At the r2SCAN+rVV10 level, V3Te4Se2 in C2/m (remark: the magnetic order is undecided) shows a maximum on-site magnetic moment of 1.72 μB, a magnetization of 0.24 T, an absolute value of the spin polarization at EF of 31 % and an E(lowest non-FM order) − E(FM) of 3 meV per magnetic atom.
According to r2SCAN+U+rVV10, 3R-CuCrO2 has a maximum on-site magnetic moment of 2.42 μB, a magnetization of 0.00 T and an E(lowest non-FM order) − E(FM) of -10 meV per magnetic atom. Experimentally, it has an ordered moment of 2.8 μB (single crystal, for Cr, 5 K, neutron diffraction).
At the r2SCAN+U level, Mg2VO3 in Immm shows a maximum on-site magnetic moment of 2.18 μB, a magnetization of 0.00 T and an E(lowest non-FM order) − E(FM) of -172.8 meV per magnetic atom.
According to r²SCAN, Ba2NiH5 in P4/nmm has a maximum on-site magnetic moment of 0.73 μB, a magnetization of 0.00 T and an E(lowest non-FM order) − E(FM) of -44 meV per magnetic atom.